Q: What does PBEsol give for RhCo2Ni in Pmm2 (under biaxial strain of +0.75% in the (001) plane)?
A: The net moment is 1.20 μB/atom.

Experiment gives MnCo2Ge (Fm-3m) a net moment of 1.25 μB/atom (at 5 K, by SQUID magnetometry, on a polycrystal).
Task: estimate the r2SCAN result for Heusler MnCo2Ge (under biaxial strain of +1% in the (111) plane).
Answer: net moment 1.26 μB/atom

Task: estimate the LDA+U result for Tl2FeF5 in P4/mmm.
Answer: net moment 0.00 μB/atom

Q: What does PBEsol+SOC give for Ag2CoAu9 in C2/m?
A: The net moment is 0.15 μB/atom.

Q: What does HSE06 give for Pt2CoAl4 in P4/mmm?
A: The net moment is 0.23 μB/atom.

In the lab, CoPt (tetragonal, P4/mmm) shows a saturation moment per atom of 1.18 μB.
Q: What does SCAN give for CoPt in P-3m1?
A: The net moment is 1.13 μB/atom.

Task: estimate the PBEsol+SOC result for Sc3Mn2Pd in P4/mmm.
Answer: net moment 0.56 μB/atom

Task: estimate the MS-B86bl result for Co4PdNi in P-6m2.
Answer: net moment 1.38 μB/atom

Q: What does HSE06 give for pyrochlore Y2Ru2O7 (remark: doubtful: the run may have ended in a false, metastable or unconverged electronic or spin state)?
A: The net moment is 0.02 μB/atom.

Q: What does PBEsol give for CsScMnI6 in P312?
A: The net moment is 0.56 μB/atom.

Task: estimate the r2SCAN result for NbCu7 in Fm-3m.
Answer: net moment 0.23 μB/atom

Q: What does r2SCAN give for rhombohedral V2O3 (at 3 GPa)?
A: The net moment is 0.80 μB/atom.

Q: What does r2SCAN give for Mn6BGe2 in P-62m (uniaxial strain ε = +1% along [11-20])?
A: The net moment is 2.09 μB/atom.

Q: What does r2SCAN give for VPd4Au3 in Fmmm?
A: The net moment is 0.00 μB/atom.

Q: What does HLE17 give for Mn2FeInN in P4/mmm?
A: The net moment is 1.68 μB/atom.

Q: What does WC give for Ba2CrNbO6 in Fm-3m (remark: not the ground state)?
A: The net moment is 0.30 μB/atom.

Q: What does PBEsol give for CaLa2IrO6 in R-3 (on the lattice of CaLa2CoO6)?
A: The net moment is 0.10 μB/atom.

Task: estimate the HSE06 result for BaMn2PSb in I4mm (same cell size and shape as BaMn2PAs).
Answer: net moment 0.92 μB/atom

Q: What does MS-B86bl give for MnCo3Pt2Ni2 in P-4m2 (at 12 GPa)?
A: The net moment is 1.39 μB/atom.

Task: estimate the LDA result for Ni4B in R-3m.
Answer: net moment 0.07 μB/atom

Q: What does PBE+U give for Gd2TcGa in P63cm?
A: The net moment is 3.63 μB/atom.

Experimentally, SrRuO3 (GdFeO3-type orthorhombic perovskite, Pnma) has a saturation moment per atom of 0.32 μB (approximate).
Task: estimate the HSE06 result for SrRuO3 in I4/mcm.
Answer: net moment 0.40 μB/atom

Q: What does LDA (VWN) give for Fe5Ga in P4/mmm (same cell size and shape as Fe5Si)?
A: The net moment is 1.81 μB/atom.

Task: estimate the LDA result for YCrFeCoC in Pmmm (-1.5% biaxial strain in the (001) plane).
Answer: net moment 0.26 μB/atom

Task: estimate the HSE06 result for FeMoCo16 in C2/m.
Answer: net moment 1.88 μB/atom

Task: estimate the TM result for PtCoGa in C2/m.
Answer: net moment 0.39 μB/atom

Task: estimate the PBEsol result for KTlRuF6 in F-43m.
Answer: net moment 0.22 μB/atom

Q: What does PBEsol give for RuAg2Cu3 in P3m1 (under biaxial strain of +2.4% in the (0001) plane) (remark: doubtful)?
A: The net moment is 0.11 μB/atom.

Q: What does WC give for Ti2FeIr2PdAl2 in P-4m2?
A: The net moment is 0.07 μB/atom.

Q: What does LDA give for FeAu in P4/mmm?
A: The net moment is 1.47 μB/atom.

Task: estimate the LDA result for MoCo5 in Cmmm.
Answer: net moment 0.70 μB/atom

When BiFeO3 (perovskite) is measured, the saturation moment per atom is 0.01 μB (in a saturating field, 5 K, weak ferromagnetism of canted antiferromagnet, epitaxial film, SQUID magnetometry).
Q: What does r2SCAN give for beta-BiFeO3 (at 2 GPa) (remark: not the ground state)?
A: The net moment is 1.00 μB/atom.